DFT results

* monoclinic Hg$_{2}$Pd$_{3}$ (space group C2/m, monoclinic), on the lattice of Hg2Ag3: HISS computed bandgap energy 0.00 eV
* tetragonal Al$_{3}$Sc$_{2}$Au$_{2}$Zn (space group P$\bar{4}$m2, tetragonal): OFR2 computed bandgap energy 0.00 eV
* cubic TaNi$_{5}$ (space group F$\bar{4}$3m, cubic), +2.4% uniaxial strain along [111]: HSEsol computed bandgap energy 0.00 eV
* rhombohedral Sc$_{4}$S (space group R$\bar{3}$m, rhombohedral), at 0.5 GPa: DFT (LDA) computed bandgap energy 0.00 eV
* tetragonal Hg$_{2}$SiTe$_{4}$ (space group I$\bar{4}$2m, tetragonal): GLLB-SC computed bandgap energy 1.25 eV
* tetragonal Mg$_{2}$Cd$_{3}$Se$_{5}$ (space group I$\bar{4}$m2, tetragonal), +1% biaxial strain in the (001) plane: DD-r2SCANH computed bandgap energy 2.80 eV
* eta-AuSn4 (space group Ccce), +1.6% biaxial strain in the (010) plane: DFT (LDA) computed bandgap energy 0.00 eV
* RbSnAs (space group P3m1): DFT-HSE06 computed bandgap energy 0.70 eV
* monoclinic MgGeP$_{2}$O$_{8}$ (space group C2/m, monoclinic), +1% uniaxial strain along [001]: B3PW91 computed bandgap energy 5.76 eV
* trigonal GaBAs$_{2}$ (space group P3m1, trigonal), -1.2% biaxial strain in the (0001) plane: DFT-HSE06 computed bandgap energy 0.68 eV
* half-Heusler ZrIrSb, -3.6% biaxial strain in the (001) plane: MN12-L computed bandgap energy 1.58 eV; vs measured: unstrained ZrIrSb (F-43m): optical gap 1.9 eV (diffuse reflectance)
* cubic Pt$_{7}$In (space group Fm$\bar{3}$m, cubic): DFT-PBEsol computed bandgap energy 0.00 eV
* rhombohedral CsRb$_{2}$InCl$_{6}$ (space group R3, rhombohedral): DFT-HSE06 computed bandgap energy 5.20 eV
* rhombohedral Ca$_{3}$Sb$_{2}$S$_{4}$Te$_{2}$ (space group R$\bar{3}$m, rhombohedral): HISS+SOC computed bandgap energy 1.37 eV
* rhombohedral LiFeF$_{6}$ (space group R$\bar{3}$, rhombohedral): GW (G0W0@r2SCAN) computed bandgap energy 5.47 eV
* ilmenite cadmium metastannate, -0.75% uniaxial strain along [11-20]: evGW0@r2SCAN computed bandgap energy 2.71 eV; vs measured: unstrained CdSnO3 (ilmenite, R-3): band gap 3.07 eV
* cubic MgCaAuAg (space group F$\bar{4}$3m, cubic): DFT-PBEsol computed bandgap energy 0.00 eV
* triclinic Zr$_{3}$PtS$_{4}$Se$_{2}$Te$_{2}$ (space group P1, triclinic): HSE06+D3(BJ) computed bandgap energy 0.74 eV
* orthorhombic InAl$_{2}$PAs$_{2}$ (space group Imm2, orthorhombic), at 2 GPa: PBEsol+D3(BJ) computed bandgap energy 1.42 eV
* B3 magnesium oxide: DFT-HSE06 computed bandgap energy 5.22 eV; vs measured: MgO (rock salt, Fm-3m): band gap 7.7 eV
* orthorhombic La$_{2}$BiSb$_{2}$ (space group Immm, orthorhombic): DFT-r2SCAN computed bandgap energy 0.00 eV
* Ba2Ag8ZnHg (space group P-6m2): DFT-HSE06 computed bandgap energy 0.00 eV
* tetragonal Ba$_{2}$PtSe (space group P4/mmm, tetragonal): DD-RSH-CAM computed bandgap energy 1.80 eV
* zircon-type ScVO4 (space group I41/amd): DFT-HSE06 computed bandgap energy 4.25 eV; vs measured: optical gap 3.49 eV (77 K, lowest band of the luminescence excitation spectrum)
* monoclinic W$_{2}$Mo$_{2}$Te$_{5}$Se$_{3}$ (space group Pm, monoclinic): DFT-PBEsol computed bandgap energy 0.75 eV
* NaCl-type sodium bromide: GW (G0W0@PBE) computed bandgap energy 6.83 eV; vs measured: band gap 7.1 eV
* trigonal ordered K0.25Rb0.75TlS (space group P3m1): DFT-HSE06 computed bandgap energy 2.18 eV
* Li2Cd2PAs (space group R3m): DFT-HSE06 computed bandgap energy 1.02 eV
* B19 TiAu (space group Pmma), +1% biaxial strain in the (001) plane: r2SCAN+rVV10 computed bandgap energy 0.00 eV
* orthorhombic K$_{3}$RbCl$_{4}$F$_{4}$ (space group Amm2, orthorhombic): DFT-HSE06 computed bandgap energy 4.37 eV
* trigonal MgZn$_{3}$S$_{3}$Te (space group P3m1, trigonal): r2SCAN0 computed bandgap energy 2.44 eV
* rhombohedral Ru$_{4}$GeSi$_{3}$ (space group R3, rhombohedral), at 4 GPa: TASK computed bandgap energy 0.23 eV